First-principles data

Crystal	Space group	Case	Method	Remark	Result	expt.
PdAs₂O₆	P3̄1m, No. 162	-	LDA	doubtful: it includes the strain energy of another functional's geometry	E_form -1.2 eV per atom	-
ordered CoNiGe₀.₅Si₁.₅	Pm, No. 6	+3% equibiaxial strain in (001)	SevenNet-0 (machine-learned potential)	-	energy relative to the unstrained structure 12.45 meV per atom; mean in-plane stress σ∥ (positive = tensile) 5.173 GPa	-
SbNb₂VO₁₀	Pm, No. 6	-	r2SCAN	-	E_form -2.4 eV per atom	-
Ga2SbAs	Pmm2	-1% biaxial strain in the (001) plane	PBE	-	energy relative to the unstrained structure 1.605 meV per atom; mean in-plane stress σ∥ (positive = tensile) -0.905 GPa	-
Pt₃S₂Se₄	C2/m, No. 12	-	PET-MAD-S 1.6+D3(BJ) (machine-learned potential)	doubtful: it relaxed to a cell whose proportions differ from the given one's by over 8%	E_form -0.5 eV per atom	-
FeZnO₂	C2/m, No. 12	fixed FeNiO₂ cell	revPBE	doubtful	density of states within about 0.4 eV of the Fermi energy 0.550 states/eV per atom	-
NbW	I4₁/amd, No. 141	-3% equibiaxial strain in (110)	PBE	-	out-of-plane strain normal to (110) 3.381 %	-
Pt₂Cu₃	P6₃/mmc, No. 194	-	rVV10	doubtful: it includes the strain energy of another functional's geometry	E_form 0.3 eV per atom	-
Ba₂FeNbO₆	P4/mmm, No. 123	under 7.5 GPa	PBEsol	-	density of states within about 0.2 eV of the Fermi energy 0.269 states/eV per atom; spin polarization near EF -37.97 %; largest local magnetic moment (spin contribution) 2.676 μ_B	-
rhombohedral perovskite RbGeI₃	-	-	LDA	-	volume per atom 39 Å^3/atom	RbGeI3 (Pm-3m): volume 43.07 Å³/atom (diffraction)
VNiF	R3m, No. 160	-	TPSS	-	density of states within about 0.2 eV of the Fermi energy 0.938 states/eV per atom; mean carrier speed at the Fermi energy 2.727 10⁵ m/s	-
spinel CdAl2O4	Fd-3m	-	SevenNet-0+D3(BJ) (machine-learned potential)	-	E_form -2.5 eV per atom	formation enthalpy -1917 kJ/mol (298 K, Kubaschewski's thermochemical tables)